- BaMgZn2 [Fm-3m, No. 225]: GGA-PBEsol V/N 24.4 Å^3/atom
- MnP-type NiSi [Pnma], +1.5% biaxial strain in the (001) plane: HSE12s (remark: doubtful: it relaxed to a cell whose proportions differ from the given one's by over 8%) V/N 11.9 Å^3/atom; vs measured: unstrained NiSi (Pnma): volume 12.15 Å³/atom (diffraction)
- B27-titanium monoboride: r²SCAN V/N 10.6 Å^3/atom; vs measured: volume 10.67 Å³/atom (diffraction)
- WRuCoNi [Pmmm, No. 47], +3% biaxial strain in the (001) plane: PET-OMat-S (machine-learned potential) V/N 13.1 Å^3/atom
- TaW2Mo [Immm]: HISS V/N 16.1 Å^3/atom
- Sn5GeC4 [Imm2, No. 44]: LDA V/N 17.1 Å^3/atom
- CaPtAl [P-62m]: PET-OMAD-S (machine-learned potential) V/N 19.2 Å^3/atom; vs measured: CaPtAl (Pnma): volume 19.82 Å³/atom (293 K, diffraction)
- WRuAg2 [Cmcm, No. 63]: OFR2 V/N 15.5 Å^3/atom
- CuAuZnSnSe4 [I-4, No. 82]: GGA-PBEsol V/N 24.0 Å^3/atom
- GaSi5 [P-3m1]: vdW-DF3-opt2 V/N 15.5 Å^3/atom
- La4Pd3O8 [I4/mmm, No. 139], +1.6% biaxial strain in the (001) plane: HSE V/N 14.9 Å^3/atom
- La2AuAg3 [Pmm2]: OFR2 V/N 23.7 Å^3/atom